First-principles data

crystal & space group & method & calculated band gap [eV] & experiment \\
\hline
CsMnInCl4 & #11 & HSE06 & 3.60 & - \\
monoclinic GaAlO3 & - & GW (G₀W₀@r2SCAN) & 6.20 & GaAlO3 (alloy, R-3c): band gap 6.45 eV (film, XPS energy-loss onset) \\
Ta3S4 & #176 & HSE06 & 0.00 & - \\
TeO3 & #12 & GW (G₀W₀@r2SCAN) & 4.77 & TeO3 (VF3-type rhombohedral (phase I, beta-TeO3), R-3c): band gap 3.25 eV (powder) \\
Ba2Sr3As3 & #193 & HSE06 & 0.00 & - \\
TiTaNbW & #216 & r²SCAN & 0.00 & - \\
Lu4Zr3O12 & #1 & HSE06 & 5.95 & - \\
BaYCuTe3 & #63 & HSE06 & 1.16 & - \\
LaPuNBr3 & #12 & HSE06 & 2.31 & - \\
LaMn3Sc4O12 & #204 & HSE06 & 4.14 & - \\
PtTiF6 & C2/m & HSE06 & 3.12 & - \\
KLi2SrH5 & #123 & HSE06 & 1.67 & - \\